{"formula": "Ni15CoFe4", "sg": "P4/mmm, #123", "case": "uniaxial strain ∥ [110]: -3%", "xc": "HISS", "magnetization M [Bohr magnetons per atom]": 1.39}
{"formula": "NiCoFe14", "sg": "I4/mmm, #139", "case": "+2% isotropic strain within the (001) plane", "xc": "rMS-RPBEl", "density of states N(E) averaged over approximately E_F ± 0.4 eV [states/eV per atom]": 0.732, "DOS spin polarization near E_F [%]": -2.94, "largest atomic spin magnetic moment [μ_B]": 2.601}
{"formula": "AgCo4", "sg": "I4/m", "xc": "PET-OMat-S (machine-learned potential)", "volume [Å^3/atom]": 12.3}
{"formula": "TiMgO3", "sg": "P4mm, #99", "xc": "PBEsol", "remark": "doubtful: it includes the strain energy of another functional's geometry", "ΔE_f [eV per atom]": -2.78, "experiment": "TiMgO3 (R-3): formation enthalpy -1571.8 kJ/mol (298 K)"}
{"formula": "MgCaSrPAs", "sg": "Cmc2_1, #36", "case": "+1.2% isotropic strain within the (100) plane", "xc": "HSE06", "theoretical min. direct gap [eV]": 2.186, "strain energy [meV atom⁻¹]": 1.877, "mean in-plane stress (negative in compression) [GPa]": 1.020}
{"formula": "YGa2ScN4", "sg": "Pmm2, #25", "xc": "PBEsol", "direction-averaged hole mass m_h (harmonic mean) [m_e]": 2.062, "arithmetic mean of the Voigt and Reuss shear moduli [GPa]": 41.80, "Hill-averaged Young's modulus [GPa]": 114.6, "median photon energy of the optical transitions [eV]": 5.431, "VRH Poisson's ratio": 0.371}
{"formula": "C14H9I", "sg": "Pnma", "xc": "DD-RSH-CAM", "theoretical E_g [eV]": 4.26}
{"formula": "Ba2SrP2O8", "sg": "R-3m", "xc": "SOGGA", "direction-averaged hole mass m_h (harmonic mean) [m_e]": 2.213}
{"formula": "Fe9Co2Mn", "sg": "P4/mmm, #123", "xc": "PBEsol", "remark": "doubtful", "compression modulus [GPa]": 219}
{"formula": "InAgSe2", "sg": "R-3m, #166", "xc": "mBEEF", "volume [Å^3/atom]": 22.9, "experiment": "InAgSe2 (I-42d): volume 27.00 Å³/atom (diffraction)"}
{"formula": "TlAg2RbSe2", "sg": "P-3m1, #164", "xc": "HSE06", "conduction-band effective mass [m_e]": 0.11}
{"formula": "MnCu2TeO6", "sg": "R3", "case": "-0.75% biaxial strain in the (0001) plane", "xc": "MACE-MPA-0 (machine-learned potential)", "volume [Å^3/atom]": 11.3}
{"formula": "C12H12S4", "sg": "P21/c", "case": "at 6 GPa", "xc": "r²SCAN+D3(BJ)", "theoretical min. direct gap [eV]": 1.018}
{"formula": "MoRu2Co", "sg": "Pmm2", "xc": "optB88-vdW", "remark": "doubtful: it includes the strain energy of another functional's geometry", "ΔE_f [eV per atom]": 0.00}
{"formula": "SnMgH6", "sg": "P312, #149", "xc": "HSE06", "ΔE_f [eV per atom]": 0.21}
{"formula": "InPO4", "sg": "P6_222, #180", "xc": "WC", "remark": "doubtful: it includes the strain energy of another functional's geometry", "ΔE_f [eV per atom]": -1.88}
{"formula": "TiBiO3", "sg": "Pm-3m", "xc": "PBEsol", "volume [Å^3/atom]": 12.1}
{"formula": "SnMnGe", "sg": "I4mm, #107", "xc": "r²SCAN", "average nearest-neighbor distance [Å]": 2.676, "lattice parameter along the a axis [Å]": 3.366, "unit-cell edge length c [Å]": 10.17, "average distance from the Sn site to its 10 nearest neighbors [Å]": 3.129}
{"formula": "Mo3Ti4", "sg": "C2/m, #12", "xc": "HSE06", "remark": "doubtful: it includes the strain energy of another functional's geometry", "ΔE_f [eV per atom]": -0.07}
{"formula": "CsLi2Cl3", "sg": "P-4m2", "xc": "LDA", "volume [Å^3/atom]": 22.9}
{"formula": "CuCNS", "sg": "P63mc", "case": "-2.4% uniaxial strain along [1-100]", "xc": "PBEsol", "direction-averaged hole mass m_h (harmonic mean) [m_e]": 0.772, "strain energy [meV atom⁻¹]": 1.199, "uniaxial stress σ (positive in tension) [GPa]": -0.887}
{"formula": "Pb3SeSTe", "sg": "C2/c, #15", "xc": "LDA", "theoretical min. direct gap [eV]": 0.315}
{"formula": "Mo3Nb2Ta", "sg": "I4/mmm, #139", "case": "ordering with I4/mmm symmetry, 56% of pairs unlike", "xc": "PET-OMat-S (machine-learned potential)", "volume [Å^3/atom]": 16.9}
{"formula": "CuPtRh6", "sg": "C2/m, #12", "xc": "r²SCAN", "density of states N(E) averaged over approximately E_F ± 0.2 eV [states/eV per atom]": 1.199}